First-principles data

[PBEsol] Cu2FeGeSe4 (space group Fmm2): unit-cell parameter a = 7.814 angstrom, b = 7.826 angstrom, cell length c = 10.97 angstrom
[HSE06] K2BC3N3 (space group Fdd2): unit-cell parameter a = 10.82 angstrom, b = 13.49 angstrom, cell length c = 9.029 angstrom
[r2SCAN] Pd3Au13 (space group Amm2): unit-cell parameter a = 8.299 angstrom, b = 7.874 angstrom, cell length c = 8.325 angstrom
[r2SCAN] Sc8C4N (space group R-3m): unit-cell parameter a = 6.629 angstrom, cell length c = 16.22 angstrom
[r2SCAN] La4RuZn2 (space group C2/m), Ru-site Pd, substituted fraction x = 1/4: unit-cell parameter a = 11.90 angstrom, b = 5.244 angstrom, cell length c = 7.896 angstrom, ⟨dNN⟩ (dopant site, 8-fold coordination) = 2.990 angstrom, per-atom volume change ΔV/V0 = 0.268 %
[r2SCAN] Cs2AuH5 (space group I4mm), Cs-site Rb, substituted fraction x = 1/8: unit-cell parameter a = 6.237 angstrom, cell length c = 9.341 angstrom, ⟨dNN⟩ (dopant site, 10-fold coordination) = 3.162 angstrom, per-atom volume change ΔV/V0 = -1.813 %
[r2SCAN] TaIrRhZn (space group I-4m2), Zn-site Ga, doped with 20% gallium: unit-cell parameter a = 4.076 angstrom, cell length c = 7.078 angstrom, ⟨dNN⟩ (dopant site, 12-fold coordination) = 2.761 angstrom, per-atom volume change ΔV/V0 = 0.197 %
[r2SCAN] MoNi5 (space group P-62m), Mo-site W, substituted fraction x = 1/6: unit-cell parameter a = 4.364 angstrom, cell length c = 4.067 angstrom, ⟨dNN⟩ (dopant site, 12-fold coordination) = 2.522 angstrom, per-atom volume change ΔV/V0 = 0.041 %
[r2SCAN] Ti6NO (space group P-31c): unit-cell parameter a = 5.152 angstrom, cell length c = 9.465 angstrom
[r2SCAN] LaPtNiAl (space group R3m): unit-cell parameter a = 4.263 angstrom, cell length c = 15.13 angstrom
[r2SCAN] Cu (space group Fm-3m): unit-cell parameter a = 3.576 angstrom; vs experiment: a = 3.62 Å (fcc, 300 K)
[r2SCAN] In7P3As3Sb (space group Imm2): unit-cell parameter a = 4.304 angstrom, b = 4.304 angstrom, cell length c = 42.57 angstrom
[r2SCAN] Sc4Os7Ge6 (space group Im-3m), Sc-site Mg, substituted fraction x = 1/8: unit-cell parameter a = 8.132 angstrom, ⟨dNN⟩ (dopant site, 12-fold coordination) = 2.849 angstrom, per-atom volume change ΔV/V0 = -0.196 %
[r2SCAN] MgCrF6 (space group R-3), In substituting for Cr, 1 in 4: unit-cell parameter a = 5.080 angstrom, cell length c = 13.47 angstrom, ⟨dNN⟩ (dopant site, 6-fold coordination) = 2.061 angstrom, per-atom volume change ΔV/V0 = 4.392 %
[rev-vdW-DF2] GeAs2Te4 (space group R-3m), In substituting for As, 1 in 8: unit-cell parameter a = 4.132 angstrom, cell length c = 39.80 angstrom, ⟨dNN⟩ (dopant site, 6-fold coordination) = 3.010 angstrom, per-atom volume change ΔV/V0 = 0.787 %
[r2SCAN] Ni2SiO4 (space group Fd-3m): unit-cell parameter a = 8.041 angstrom; vs experiment: a = 8.044 Å (single crystal, 296 K, single-crystal X-ray diffraction at 23 C)